{"compound": "AsIrO4", "space_group": "I4_1md, tetragonal", "method": "r2SCAN meta-GGA", "density of states within about 0.4 eV of the Fermi energy [states/eV per atom]": 0.297, "maximum site-projected spin moment [μB]": 0.000}
{"compound": "Mg5NbO6", "space_group": "C2/m, monoclinic", "method": "vdW-DF2", "remark": "doubtful: a missing or small moment may come from starting with too little spin, or none", "density of states within about 0.4 eV of the Fermi energy [states/eV per atom]": 0.618}
{"compound": "FePtNi10", "space_group": "C2/m", "system": "-2.4% uniaxial strain along [010], other dimensions held", "method": "DFT (PBEsol)", "density of states within about 0.4 eV of the Fermi energy [states/eV per atom]": 1.253, "spin polarisation near the Fermi level [%]": -55.26, "maximum site-projected spin moment [μB]": 2.891, "strain energy Es [meV atom⁻¹]": 6.322, "uniaxial stress (tension positive) [GPa]": -7.936}
{"compound": "Mn2FeCoAl8", "space_group": "I4/mmm", "method": "SOGGA", "density of states within about 0.4 eV of the Fermi energy [states/eV per atom]": 0.541, "spin polarisation near the Fermi level [%]": -27.37, "highest Γ-point phonon frequency of the simulation cell [cm⁻¹]": 443.8, "maximum site-projected spin moment [μB]": 1.023}
{"compound": "MoSe4Zr", "space_group": "Pmmn, orthorhombic", "system": "at the lattice parameters of ZrMoS4", "method": "rVV10", "density of states within about 0.4 eV of the Fermi energy [states/eV per atom]": 0.617}
{"compound": "TiO3", "space_group": "R-3c", "system": "on the lattice of IrO3", "method": "DFT (PBEsol)", "density of states within about 0.4 eV of the Fermi energy [states/eV per atom]": 0.577, "spin polarisation near the Fermi level [%]": -96.63, "maximum site-projected spin moment [μB]": 0.662}
{"compound": "Ba3Ti2O6", "space_group": "I4/mmm", "method": "PBEsol+SOC", "density of states within about 0.4 eV of the Fermi energy [states/eV per atom]": 0.443}
{"compound": "Mo2Si8TiW", "space_group": "Pmmm, orthorhombic", "method": "HSE06 hybrid DFT", "density of states within about 0.4 eV of the Fermi energy [states/eV per atom]": 0.185}
{"compound": "Fe2NScV", "space_group": "P4/mmm, tetragonal", "method": "DFT (PBEsol)", "density of states within about 0.4 eV of the Fermi energy [states/eV per atom]": 1.077, "GH [GPa]": 89.71, "E_Hill [GPa]": 231.8, "highest Γ-point phonon frequency of the simulation cell [cm⁻¹]": 669.5, "maximum site-projected spin moment [μB]": 1.108, "Poisson's ratio (Hill)": 0.292}
{"compound": "FeMn2Ni4Pt2", "space_group": "Immm, orthorhombic", "method": "PBEsol+SOC", "remark": "not the ground state", "density of states within about 0.4 eV of the Fermi energy [states/eV per atom]": 1.368, "maximum site-projected spin moment [μB]": 2.879, "maximum magnitude of the site-projected orbital moment [μB]": 0.067}
{"compound": "Ge3SSe2Y6", "space_group": "C2/m, monoclinic", "method": "r2SCAN meta-GGA", "density of states within about 0.4 eV of the Fermi energy [states/eV per atom]": 0.216, "highest Γ-point phonon frequency of the simulation cell [cm⁻¹]": 220.5, "mixing enthalpy with respect to R-3m Y2GeSe and R-3m Y2GeS [meV atom⁻¹]": 3.686}
{"compound": "L12 titanium trialuminide", "space_group": "Pm-3m, cubic", "method": "DFT (PBEsol)", "density of states within about 0.4 eV of the Fermi energy [states/eV per atom]": 0.567, "GH [GPa]": 74.54, "E_Hill [GPa]": 183.0, "highest Γ-point phonon frequency of the simulation cell [cm⁻¹]": 353.3, "Poisson's ratio (Hill)": 0.227, "longitudinal wave velocity of the polycrystalline aggregate [km/s]": 7.800, "measured": "TiAl3 (I4/mmm): Young's modulus 217 GPa; TiAl3 (tI8, I4/mmm): shear modulus 93 GPa (polycrystal, average of single-crystal constants); TiAl3 (I4/mmm): Poisson's ratio 0.16 (single crystal)"}
{"compound": "InLu2O6Sn3", "space_group": "C2/m, monoclinic", "method": "HSEsol+SOC", "density of states within about 0.4 eV of the Fermi energy [states/eV per atom]": 0.111}
{"compound": "Ag2Ba3CuO6", "space_group": "C2/m, monoclinic", "method": "r2SCAN meta-GGA", "density of states within about 0.4 eV of the Fermi energy [states/eV per atom]": 0.194, "highest Γ-point phonon frequency of the simulation cell [cm⁻¹]": 478.4, "mixing enthalpy with respect to P4/mmm BaCuO2 and P4/mmm BaAgO2 [meV atom⁻¹]": -12.38}
{"compound": "Mo2S4V", "space_group": "C2/m, monoclinic", "method": "OFR2", "remark": "not the ground state", "density of states within about 0.4 eV of the Fermi energy [states/eV per atom]": 0.451, "spin polarisation near the Fermi level [%]": 20.95, "maximum site-projected spin moment [μB]": 2.077}
{"compound": "Au4BiGe4Sb3", "space_group": "P3m1, trigonal", "method": "r2SCAN meta-GGA", "density of states within about 0.4 eV of the Fermi energy [states/eV per atom]": 0.446, "highest Γ-point phonon frequency of the simulation cell [cm⁻¹]": 150.1, "mixing enthalpy with respect to P3m1 AuGeBi and P3m1 AuGeSb [meV atom⁻¹]": 3.827}
{"compound": "FeGe2IrSr", "space_group": "I-4m2, tetragonal", "method": "BEEF-vdW", "density of states within about 0.4 eV of the Fermi energy [states/eV per atom]": 0.699, "spin polarisation near the Fermi level [%]": -40.64, "maximum site-projected spin moment [μB]": 1.161}
{"compound": "ordered Hf0.5Zr0.25Ti0.25Se2", "space_group": "P3m1, trigonal", "method": "DFT-LDA", "density of states within about 0.4 eV of the Fermi energy [states/eV per atom]": 0.236}
{"compound": "Ba10CaLa", "space_group": "I4/mmm, tetragonal", "method": "DFT (PBEsol)", "density of states within about 0.4 eV of the Fermi energy [states/eV per atom]": 1.506}
{"compound": "CuGa3La", "space_group": "Fmm2, orthorhombic", "method": "SG4", "density of states within about 0.4 eV of the Fermi energy [states/eV per atom]": 0.316}
{"compound": "Ir3NiSi2", "space_group": "P-4m2, tetragonal", "method": "vdW-DF3-opt1", "density of states within about 0.4 eV of the Fermi energy [states/eV per atom]": 0.605}
{"compound": "Al4CoSc3", "space_group": "Im-3m, cubic", "method": "r2SCAN meta-GGA", "density of states within about 0.4 eV of the Fermi energy [states/eV per atom]": 0.777, "spin polarisation near the Fermi level [%]": -35.90, "maximum site-projected spin moment [μB]": 1.923}
{"compound": "iron(III) arsenate", "space_group": "I4_1md, tetragonal", "method": "r2SCAN meta-GGA", "remark": "doubtful: the cell isn't fully relaxed", "density of states within about 0.4 eV of the Fermi energy [states/eV per atom]": 0.211, "spin polarisation near the Fermi level [%]": 13.76, "maximum site-projected spin moment [μB]": 3.939, "measured": "FeAsO4 (P21/c): ordered moment 4.01 μB (for Fe, 4.2 K, time-of-flight neutron powder diffraction)"}
{"compound": "GeHfNi", "space_group": "Pnma, orthorhombic", "method": "vdW-DF3-opt2", "density of states within about 0.4 eV of the Fermi energy [states/eV per atom]": 0.394}